Computed values

crystal & space group & case & theory & remark & result \\
\hline
LaYB2O6 & P-1 & - & an estimate of Ce³⁺'s light (PBEsol ΔSCF and a learned potential's force constants) & - & estimated Stokes shift of the Ce³⁺ emission 0.11 eV; estimated FWHM of each of the two Ce³⁺ emission bands at 300 K 139 meV \\
In3Mo2Te4Se3 & P-6 & - & r2SCAN+rVV10 & - & theoretical density 6.13 g/cm^3; energy relative to competing phases 80 meV per atom; cohesive energy (E$_{coh}$) 3.61 eV atom⁻¹ \\
Li2Ir2B & P4/mbm & - & r2SCAN & - & theoretical density 10.34 g/cm^3; energy relative to competing phases 97 meV per atom; cohesive energy (E$_{coh}$) 5.08 eV atom⁻¹; total DOS at the Fermi energy 0.60 per eV per atom \\
titanium molybdenum zinc carbide (Ti$_{5}$Mo$_{2}$Zn$_{2}$C$_{6}$) & R3m, No. 160 & (0001) surface plane & the study of adsorption in HSE06+D4 (starting from r2SCAN's structures) & on one of two sides that nearly tie & ΔE$_{ads}$ of H (HSE06-D4) -0.49 eV \\
barium hafnium oxide (Ba$_{3}$HfO$_{5}$) & Amm2, No. 38 & - & HSE06 & - & calculated lowest direct bandgap 4.18 eV; calculated electronic band gap E$_{g}$ with SOC included 4.06 eV \\
intermetallic MnFeCo(012) surface & P2$_{1}$/m, No. 11 & - & r2SCAN & - & surface formation energy 2.38 J/m^2 \\
Cs16K2Ti4O17 & P-1 & interstitial O & r2SCAN & - & O binding energy (one added atom) 1.16 eV; relaxation volume Ω$_{rel}$ of an interstitial oxygen atom 8.8 Å3; total magnetic moment of the cell with one extra O atom relative to the pristine cell 0.00 μ_B \\
yttrium scandium antimonide (YScSb) & P4/nmm, No. 129 & - & r2SCAN & the magnetic order is undecided & maximum magnetic moment on an individual atom 0.30 μ_B; magnetization 0.05 T; spin polarization ratio at the Fermi energy (absolute value) 24 %; energy of the lowest non-ferromagnetic order relative to the ferromagnetic state 1 meV per magnetic atom \\
chalcopyrite magnesium silicon arsenide & - & - & a search for surface states (r2SCAN) & may differ on a face or cut of like energy & calculated total in-gap energy width of surface states 0.44 eV; calculated in-gap extent of occupied surface states above the bulk VBM 0.00 eV; calculated energy depth to which empty surface states extend into the bandgap 0.44 eV \\
zirconium copper hydride (ZrCuH) & P4/nmm, No. 129 & (111) surface plane & r2SCAN & - & work function Φ 3.41 eV \\
ordered Hf$_{0.5}$Zr$_{0.5}$C(110) surface & P4/mmm, No. 123 & - & the study of adsorption in HSE06 (starting from r2SCAN's structures) & - & energy of hydrogen adsorption with the Heyd–Scuseria–Ernzerhof (HSE06) functional -0.69 eV; energy of nitrogen adsorption with the Heyd–Scuseria–Ernzerhof (HSE06) functional 0.01 eV; E$_{ads}$(H) − E$_{ads}$(N) (HSE06) -0.70 eV \\
Zn$_{2}$TiGeN$_{4}$ & I$\bar{4}$, No. 82 & - & a hybrid's calculation of manganese's light (HSE06 ΔSCF on r2SCAN+U's structure, scaled to measurement) & - & luminescence energy of divalent manganese 1.94 eV \\
Ga$_{5}$Rh$_{3}$GeO$_{14}$ & R3, No. 146 & - & r2SCAN & - & r2SCAN electronic dielectric constant 4.98 \\
Al$_{2}$TeS$_{4}$ & I4/m, No. 87 & - & r2SCAN & - & calculated electronic band gap 2.00 eV \\
CsK$_{6}$Lu$_{7}$Hf$_{5}$O$_{24}$ & P1, No. 1 & - & r2SCAN & - & K$_{0}$ 70 GPa \\
calcium yttrium oxide (Ca$_{2}$Y$_{2}$O$_{5}$) & R$\bar{3}$m, No. 166 & - & r2SCAN+rVV10 & - & net magnetic moment μ 0.00 μB/atom \\
RbMgBO$_{3}$ & P2$_{1}$/c, No. 14 & - & r2SCAN & - & mean atomic volume 15.0 Å3/atom \\
strontium lanthanum oxide (Sr$_{2}$La$_{2}$O$_{5}$) & R$\bar{3}$m, No. 166 & - & r2SCAN & - & mean atomic volume 17.0 Å3/atom \\
intermetallic Na$_{2}$LaInPb$_{4}$ & I4/mmm, No. 139 & - & RPA on RPBE's orbitals, for r2SCAN+rVV10's lowest face & - & surface energy γ (RPA) 0.53 J/m^2 \\
Co$_{16}$MoO$_{4}$(TeO$_{6}$)$_{4}$(TeO$_{3}$)$_{3}$ & P1, No. 1 & - & r2SCAN+U+rVV10 & - & mean atomic volume 12.2 Å3/atom \\
Ba3GaN3 & P63/m & (10-12) surface & r2SCAN+rVV10 & - & surface formation energy 0.63 J/m^2 \\
Ca2Th2Ge3 & I213 & (211) surface & r2SCAN & - & surface formation energy 1.08 J/m^2 \\
Ca3AuV12O32 & P1 & - & HSE06 & the magnetic order is undecided & net magnetic moment μ 0.06 μB/atom \\
ordered AgGaTe$_{1.5}$Se$_{0.5}$(11$\bar{1}$) surface & C2, No. 5 & - & r2SCAN+rVV10 & - & surface formation energy 0.41 J/m^2 \\